monoclinic SnGe₂Si (space group Cm) (R3m configuration, 75% heteroatomic pairs) was studied in GFN1-xTB (tight binding), where its V/N equals 26 A^3/atom.
Within DFT-PBE, K2Sn2AsSb (space group P3m1) (-1% uniaxial strain along [1-100]) is found to have a V/N of 35 A^3/atom.
Within rev-vdW-DF2, rhombohedral TaAsCl (space group R3m) is found to have an average DOS within approximately ±0.2 eV of the Fermi level of 0.557 states/eV per atom and a mean Fermi speed of 3.540 10⁵ m/s.
Within SCAN, a 2D form of Si is found to have an in-plane ⟨Y2D⟩ of 78.01 N/m.
TaSi3C4 (space group P3m1) was studied in DFT-r2SCAN, where its cell parameter a equals 3.138 Å, its unit cell dimension c equals 21.14 Å, its ρ_calc equals 5.769 g cm⁻³, its mean nearest-neighbour distance equals 1.926 Å, its minimum first-shell distance around Si equals 1.886 Å and its largest Si–ligand distance in the first coordination shell equals 1.917 Å.
orthorhombic Pb₂LaNbO₆ (space group Pmm2) was studied in PBE0@PBE, where its calculated Eg (direct) equals 3.809 eV.
orthorhombic AlTaO₄ (space group Pnc2) was studied in SevenNet-0 (machine-learned potential), where its V/N equals 10 A^3/atom. As measured, AlTaO4 (C2/m) has a volume of 11.73 Å³/atom (diffraction).
Within DFT (LDA), Hf2ZrTiS8 (space group P-42m) (at 10 GPa) (remark: doubtful) is found to have a mh* (harmonic average over directions) of 0.765 m_e.
rock-salt RbCl (space group Fm-3m) was studied in HSE06@PBE, where its calculated Eg (direct) equals 6.333 eV. In the lab, RbCl (Fm-3m) shows a band gap of 8.5 eV (rock salt, mostly low-temperature values).
Within DFT-PBEsol, cubic HfNb₂ (space group Fd-3m) is found to have an average DOS within approximately ±0.2 eV of the Fermi level of 1.865 states/eV per atom.
monoclinic La₂FeCoO₆ (space group P2₁/c) was studied in DFT-r2SCAN, where its net spin moment equals 0.1 Bohr magnetons per atom.
Within GFN1-xTB (tight binding), trigonal Si₆GeSn₅ (space group P3m1) (biaxially strained by -3% in the (0001) plane, cell otherwise fixed) is found to have an energy difference ΔE with respect to the unstrained lattice of 22.34 meV per atom and an average in-plane stress (tensile positive) of -4.928 GPa.